DFT results

formula  symmetry  functional  mean atomic volume [Å³ per atom]  experiment
orthorhombic Ag5Mg3  Cmmm, no. 65  r2SCAN  17.8  -
Li4Mg2GeSe2  I-4m2  r²SCANh  19.5  -
cubic Co8Fe3TiGe4  Pm-3m, no. 221  r2SCAN  11.8  -
tetragonal HfULu2O8  I-4m2, no. 119  HSE06  11.6  -
monoclinic KCa6O8  P21/c, no. 14  r2SCAN  14.1  -
Rb2TeO3  P21/c  r²SCAN+rVV10  21.4  Rb2TeO3 (C2/m): volume = 22.73 Å³/atom (diffraction)
BSCl  Pnma  optB86b-vdW  17.1  -
orthorhombic Cr3Co2O12  Pbcn, no. 60  r2SCAN  10.9  -
orthorhombic Cu4NiSr3Ba2  Cmcm, no. 63  r2SCAN  29.4  -
monoclinic Ca2Sr2Ba2RbH5S4  C2/m, no. 12  r2SCAN  23.5  -
trigonal SnAl4CaSi4O16  P-3, no. 147  r²SCAN+rVV10  13.1  -
trigonal Zr9In3N10  P-3m1, no. 164  r2SCAN  14.1  -
tetragonal AlY2CaO5Cl  P4/nmm, no. 129  r²SCAN+rVV10  13.4  -
GdSn22TaO48  Cmm2  r2SCAN  12.2  -
triclinic ReTi2Cu6Cs3Te4Se8  P1, no. 1  r2SCAN  31.9  -
orthorhombic AlSr3Sb3  Cmce, no. 64  r²SCAN+rVV10  34.1  -